Computed values

ErZrSbO5 (P21/c) by r²SCAN+rVV10 (remark: 4f levels left out) → computed minimum direct band gap 2.67 eV
monoclinic Ca₃MoO₅ (Cc, no. 9) by HSE06 hybrid DFT → computed minimum direct band gap 1.96 eV, volumetric mass density 4.16 g/cc
trigonal Lu₂ZnO₄ (P3̄m1, no. 164) by r2SCAN meta-GGA → computed minimum direct band gap 3.59 eV
β-KSiH₃ by r²SCANh → computed minimum direct band gap 2.85 eV, volumetric mass density 1.47 g/cc, signed distance to the hull of all other phases (positive above) 43 meV/atom
trigonal K₃Cu₅Te₄ (P3̄m1, no. 164) by HSE06+D3 → computed minimum direct band gap 1.06 eV, volumetric mass density 4.99 g/cc
trigonal Ti₂RuO₆ (P3̄1m, no. 162) by r2SCAN meta-GGA → computed minimum direct band gap 0.26 eV
triclinic HfNb₂O₅ (P1̄, no. 2) by r2SCAN meta-GGA → computed minimum direct band gap 0.40 eV
orthorhombic TmWO₃(PO₄) (P2₁2₁2₁, no. 19) by r²SCAN+rVV10 (remark: 4f levels left out) → computed minimum direct band gap 3.87 eV
BeGe2P2 (P21) by r²SCAN+rVV10 → computed minimum direct band gap 0.73 eV
BiAlO3 (Pbam) by HSE06 hybrid DFT → computed minimum direct band gap 3.22 eV
zircon-type DyVO₄ by HSE06 hybrid DFT (remark: 4f levels left out) → computed minimum direct band gap 4.48 eV [experimental value: optical gap 3.72 eV (roughly, at an unstated temperature, by diffuse reflectance, on a polycrystal)]
monoclinic K₄Ag₄BrF₁₅ (Cm, no. 8) by HSE06 hybrid DFT → computed minimum direct band gap 2.42 eV, computed band-gap energy (incl. SOC) 2.25 eV